DFT results

Crystal	Space group	Case	Functional	Remark	Result	observed
ordered Ta<sub>0.5</sub>Nb<sub>0.5</sub>Co<sub>2</sub>	R-3m	antiferromagnetic order between adjacent (11-20) planes	DFT (PBEsol)	-	density 11.49 g/cm³; mean distance to the nearest neighbour 2.485 Å	-
MgO2	Pa-3	-0.5% biaxial strain in the (110) plane	DFT (LDA)	-	density 3.454 g/cm³; mean distance to the nearest neighbour 1.664 Å; shortest distance from O to its first shell of neighbours 1.474 Å; longest distance from O to its first shell of neighbours 1.474 Å; strain normal to the (110) plane 0.350 %	unstrained MgO2 (Pa-3): density 3.3 g/cm³
scandium aluminum tungsten oxide (ScAl<sub>5</sub>WO<sub>12</sub>)	P1	-	DFT (PBE)	-	density 4.969 g/cm³; mean distance to the nearest neighbour 1.890 Å; lattice constant a 5.595 Å; lattice constant b 5.779 Å; lattice constant c 6.018 Å; mean distance from the Sc site to its 6 nearest neighbours 2.134 Å	-
NiPd	P-6m2	-	DFT (PBEsol)	-	density 10.75 g/cm³; mean distance to the nearest neighbour 2.590 Å; lattice constant a 2.657 Å; lattice constant c 4.174 Å; mean distance from the Pd site to its 12 nearest neighbours 2.623 Å	-
fcc Co	-	-	DFT (PBE)	doubtful	density 9.544 g/cm³; mean distance to the nearest neighbour 2.439 Å; lattice constant a 3.449 Å; mean distance from the Co site to its 12 nearest neighbours 2.439 Å	density 8.7 g/cm³ (β, fcc (A1), 291 K), a = 3.544 Å (β, fcc, 298 K)
Ge7Sn	P3m1	-	DFT (PBE)	-	density 5.125 g/cm³; mean distance to the nearest neighbour 2.522 Å; lattice constant a 4.147 Å; lattice constant c 13.65 Å; mean distance from the Sn site to its 4 nearest neighbours 2.620 Å	-
Cd2HgSeTe2	P3m1	-	DFT (PBE)	-	density 6.175 g/cm³; mean distance to the nearest neighbour 2.782 Å; lattice constant a 4.584 Å; lattice constant c 11.22 Å; mean distance from the Hg site to its 4 nearest neighbours 2.810 Å	-
MgZnSSe	P3m1	-	DFT (PBE)	-	density 3.565 g/cm³; mean distance to the nearest neighbour 2.442 Å; lattice constant a 4.033 Å; lattice constant c 26.55 Å; mean distance from the Mg site to its 4 nearest neighbours 2.517 Å	-
MgSiO<sub>3</sub>	C2/m	-	DFT (PBEsol)	-	density 3.639 g/cm³; mean distance to the nearest neighbour 1.778 Å; lattice constant a 10.69 Å; lattice constant b 2.801 Å; lattice constant c 6.323 Å; β of the conventional cell 104.7 °	MgSiO3 (enstatite, Pbca): density 3.2 g/cm³ (approximate value)
tungsten hafnium tin telluride W2HfSnTe8	C2/m	-	DFT (PBEsol)	-	density 8.149 g/cm³; mean distance to the nearest neighbour 2.756 Å; lattice constant a 12.93 Å; lattice constant b 7.293 Å; lattice constant c 8.532 Å; β of the conventional cell 121.4 °	-
CoW<sub>2</sub>Ge<sub>3</sub>Si<sub>3</sub>	I4mm	-	DFT (r2SCAN)	-	density 9.807 g/cm³; mean distance to the nearest neighbour 2.503 Å; lattice constant a 3.262 Å; lattice constant c 23.20 Å; mean distance from the Co site to its 10 nearest neighbours 2.560 Å	-
NbIr	Pmma	-	DFT (r2SCAN)	-	density 14.82 g/cm³; mean distance to the nearest neighbour 2.762 Å; lattice constant a 4.606 Å; lattice constant b 2.831 Å; lattice constant c 4.901 Å; mean distance from the Ir site to its 12 nearest neighbours 2.828 Å	NbIr (L1_0, P4/mmm): density 15.2 g/cm³
BiSb<sub>3</sub>S<sub>6</sub>	R3m	-	PBE+D3(BJ)	-	density 5.292 g/cm³; mean distance to the nearest neighbour 2.720 Å; lattice constant a 3.912 Å; lattice constant c 54.46 Å; mean distance from the S site to its first shell of neighbours 2.787 Å	-
1T-TiSe<sub>2</sub>	P-3m1	-	PBE+D3(BJ)	-	density 5.569 g/cm³; mean distance to the nearest neighbour 2.541 Å; lattice constant a 3.482 Å; lattice constant c 5.846 Å; mean distance from the Ti site to its 6 nearest neighbours 2.541 Å	density 5.26 g/cm³ (hexagonal), a = 3.548, c = 5.998 Å (CdI2 type)
AlBiO<sub>2</sub>Te	I4mm	-	DFT (PBE)	-	density 6.630 g/cm³; mean distance to the nearest neighbour 2.276 Å; lattice constant a 3.798 Å; lattice constant c 13.74 Å; mean distance from the Al site to its 4 nearest neighbours 1.904 Å	-
TaMo	Pm-3m	-	DFT (r2SCAN)	-	density 13.78 g/cm³; mean distance to the nearest neighbour 2.788 Å	-
ZrSi<sub>3</sub>CGe<sub>3</sub>	Pmm2	-	DFT (PBEsol)	-	density 4.348 g/cm³; mean distance to the nearest neighbour 2.177 Å; lattice constant a 3.864 Å; lattice constant b 7.043 Å; lattice constant c 5.690 Å; mean distance from the Zr site to its 2 nearest neighbours 2.196 Å	-
CsCl-type RuAl	-	+1.2% isotropic strain within the (001) plane	DFT (r2SCAN)	-	density 7.913 g/cm³; mean distance to the nearest neighbour 2.594 Å; shortest distance from Ru to its first shell of neighbours 2.594 Å; longest distance from Ru to its first shell of neighbours 2.594 Å; strain normal to the (001) plane -1.049 %	unstrained RuAl (CsCl type (B2), Pm-3m): density 7.87 g/cm³ (theoretical density)
Ni<sub>3</sub>Au<sub>3</sub>Sn<sub>2</sub> intermetallic	R-3m	-	DFT (r2SCAN)	-	density 12.85 g/cm³; mean distance to the nearest neighbour 2.596 Å; lattice constant a 4.316 Å; lattice constant c 24.14 Å; mean distance from the Ni site to its first shell of neighbours 2.706 Å	-
WGeNi	I4mm	-	DFT (PBE)	-	density 12.41 g/cm³; mean distance to the nearest neighbour 2.602 Å; lattice constant a 2.775 Å; lattice constant c 10.95 Å; mean distance from the Ni site to its 10 nearest neighbours 2.644 Å	-
Ti3N2O3	Cmc21	-	DFT (PBEsol)	-	density 4.013 g/cm³; mean distance to the nearest neighbour 1.920 Å; lattice constant a 3.737 Å; lattice constant b 9.812 Å; lattice constant c 9.915 Å; mean distance from the Ti site to its first shell of neighbours 1.982 Å	-
rock salt CsBr	Fm-3m	-1.5% isotropic strain within the (001) plane	DFT (PBE)	-	density 3.596 g/cm³; mean distance to the nearest neighbour 3.638 Å; shortest distance from Cs to its first shell of neighbours 3.638 Å; longest distance from Cs to its first shell of neighbours 3.712 Å; strain normal to the (001) plane 0.511 %	unstrained CsBr (Pm-3m): density 4.43 g/cm³ (initial density of shock specimen)
zinc blende HgTe	-	-	DFT (PBEsol)	-	density 7.875 g/cm³; mean distance to the nearest neighbour 2.822 Å; lattice constant a 6.517 Å; shortest distance from Hg to another atom 2.822 Å	density 8.17 g/cm³, a = 6.461 Å (zinc-blende)
Zr<sub>5</sub>CN<sub>4</sub>	R-3m	-	DFT (PBE)	-	density 7.055 g/cm³; mean distance to the nearest neighbour 2.300 Å; lattice constant a 3.271 Å; lattice constant c 39.95 Å; mean distance from the Zr site to its 6 nearest neighbours 2.311 Å	-
lithium cobalt chloride (Li<sub>6</sub>CoCl<sub>8</sub>)	Fm-3m	-	DFT (PBEsol)	-	density 2.449 g/cm³; mean distance to the nearest neighbour 2.477 Å; lattice constant a 10.14 Å; mean distance from the Co site to its 6 nearest neighbours 2.410 Å	a = 10.258 Å (diffraction)
orthorhombic PdSi	-	-	DFT (r2SCAN)	-	density 7.549 g/cm³; mean distance to the nearest neighbour 2.437 Å; lattice constant a 5.574 Å; lattice constant b 3.465 Å; lattice constant c 6.128 Å; mean distance from the Si site to its 8 nearest neighbours 2.577 Å	density 7.69 g/cm³, a = 5.599, b = 3.381, c = 6.133 Å (diffraction, on the paper's own axes)
sodium tin sulfide (NaSnS<sub>2</sub>)	P4/mmm	-	DFT (PBEsol)	-	density 4.143 g/cm³; mean distance to the nearest neighbour 2.653 Å	-
full-Heusler Co<sub>2</sub>MnSb	-	-	DFT (PBEsol)	-	density 9.379 g/cm³; mean distance to the nearest neighbour 2.568 Å; lattice constant a 5.931 Å; mean distance from the Sb site to its 8 nearest neighbours 2.568 Å	-
InAgHf2O6	I-42m	-	DFT (r2SCAN)	-	density 8.933 g/cm³; mean distance to the nearest neighbour 2.136 Å; lattice constant a 5.555 Å; lattice constant c 8.139 Å; mean distance from the Hf site to its 6 nearest neighbours 2.068 Å	-
sodium titanium fluoride (Na<sub>3</sub>TiF<sub>8</sub>)	Cmcm	-	DFT (PBE)	-	density 2.479 g/cm³; mean distance to the nearest neighbour 2.017 Å; lattice constant a 7.318 Å; lattice constant b 14.13 Å; lattice constant c 6.967 Å; mean distance from the Ti site to its 6 nearest neighbours 1.894 Å	-
ordered Ta<sub>0.5</sub>Nb<sub>0.5</sub>C	P-6m2	-	DFT (PBE)	-	density 9.384 g/cm³; mean distance to the nearest neighbour 2.140 Å; lattice constant a 3.706 Å; lattice constant c 4.431 Å; mean distance from the C site to its 4 nearest neighbours 2.159 Å	-
CoIr<sub>2</sub> intermetallic	P-3m1	-	DFT (PBEsol)	-	density 18.85 g/cm³; mean distance to the nearest neighbour 2.560 Å; lattice constant a 2.663 Å; lattice constant c 6.357 Å; mean distance from the Ir site to its 12 nearest neighbours 2.656 Å	-